When BaTe (P6₃/mmc) (under 1.5 GPa pressure) is calculated with DD-r2SCANH, the calculated band gap is 2.96 eV.
We ran DFT (r2SCAN) on Ga₃B₂P₃Sb₂ (R3m) ((0001) in-plane biaxial strain of +1%, no out-of-plane cell relaxation) and found that its calculated band gap is 0.00 eV.
We ran DFT-LDA on In₃Nb (I4/mmm) and found that its calculated band gap is 0.00 eV.
We ran GW (G0W0 from HSE06) on PdHgS2 (P3m1) (on the lattice of PtHgS2) and found that its calculated band gap is 0.92 eV.
We ran r2SCAN+rVV10 on HfZrS2Te2 (P-3m1) and found that its calculated band gap is 0.00 eV.
When ZrScSiGeAs₂ (Pmm2) is calculated with HSE12s, the calculated band gap is 0.00 eV.
We ran hybrid DFT (HSE06) on TiHfNS (P3̄m1) and found that its calculated band gap is 0.00 eV.
We ran DFT-LDA on YZnSn2 (P4/nmm) and found that its calculated band gap is 0.00 eV.
We ran hybrid DFT (HSE06) on Cu₂AuHg₅ (I4/mmm) and found that its calculated band gap is 0.00 eV.
We ran DFT-LDA on Cu₃AgNi (R3m) and found that its calculated band gap is 0.00 eV.
When LaCu3 (R-3m) is calculated with hybrid DFT (HSE06), the calculated band gap is 0.00 eV.
We ran hybrid DFT (HSE06) on MnGa2S2Se2 (P1) and found that its calculated band gap is 2.81 eV.
When Li5TlO4 (P2/m) is calculated with evGW0@r2SCAN, the calculated band gap is 4.01 eV.
In the lab, BaZr0.5Sn0.5O3 (alloy, Pm-3m) at ambient pressure shows a band gap of 4.2 eV (UV-vis diffuse reflectance at room temperature). When SnZrBa₂O₆ (Fm3̄m) (under 4.5 GPa pressure) is calculated with hybrid DFT (HSE06), the calculated band gap is 6.21 eV.
When NiZn₂Ba (R3m) is calculated with hybrid DFT (HSE06), the calculated band gap is 0.00 eV.
We ran RS-DDH on K₄SeSO₆ (P3m1) and found that its calculated band gap is 7.77 eV.